Simulation summary

Within AM05, BaAg<sub>2</sub>SiS<sub>4</sub> (I-42m) is found to have an average volume per atom of 22.5 Å3/atom.

Pd<sub>2</sub>AuZn<sub>3</sub> (P4/mmm) ((001) plane strained biaxially by +1.5%) was studied in vdW-DF3-opt1, where its average volume per atom equals 14.4 Å3/atom.

Ga<sub>4</sub>AsP<sub>3</sub> (P-43m) was studied in PET-OMAD-S (machine-learned potential), where its average volume per atom equals 20.7 Å3/atom.

Within PBEsol, BaRuFeO<sub>6</sub> (P312) (remark: doubtful) is found to have an average volume per atom of 13.8 Å3/atom.

Within LAK, Na<sub>2</sub>Mg<sub>2</sub>SbP (P4/nmm) (superlattice with 2/2 periodicity) is found to have an average volume per atom of 24.3 Å3/atom.

Within r²SCAN, Sr3TiSn2O9 (P-3m1) is found to have an average volume per atom of 12.9 Å3/atom.

Zr<sub>3</sub>Sc<sub>2</sub>Zn (P4/mmm) was studied in vdW-DF-cx, where its average volume per atom equals 21.0 Å3/atom.

ZrTi<sub>3</sub>Te<sub>8</sub> (R-3m) was studied in r2SCAN+D3(BJ), where its average volume per atom equals 29.0 Å3/atom.

Within PBEsol, CsF<sub>2</sub> (I4/mmm) is found to have an average volume per atom of 20.5 Å3/atom.

InGaZnO<sub>4</sub> (R3m) was studied in BLYP, where its average volume per atom equals 12.7 Å3/atom.

Zn<sub>7</sub>Se<sub>2</sub>Te<sub>5</sub> (R3m) was studied in r²SCAN, where its average volume per atom equals 26.9 Å3/atom.

Experimentally, Au3Cu (Pm-3m) has a volume of 17.07 Å³/atom (diffraction). Au<sub>3</sub>Cu (I4/mmm) was studied in optB88-vdW, where its average volume per atom equals 16.6 Å3/atom.

When unstrained AgAlS2 (P3m1) is measured, the volume is 18.14 Å³/atom (diffraction). Within HSE06, AgAlS2 (P3m1) (-0.5% biaxial strain in the (10-10) plane) is found to have an average volume per atom of 18.3 Å3/atom.

In3Sn (Pm-3m) was studied in PBEsol, where its average volume per atom equals 26.1 Å3/atom.

Mg<sub>6</sub>BeSe<sub>3</sub>Te<sub>4</sub> (R3m) was studied in r²SCAN, where its average volume per atom equals 28.9 Å3/atom.

Within MACE-MPA-0 (machine-learned potential), BaMnGa<sub>2</sub>Ge (P4/mmm) ((100) plane strained biaxially by -1.2%) is found to have an average volume per atom of 21.9 Å3/atom.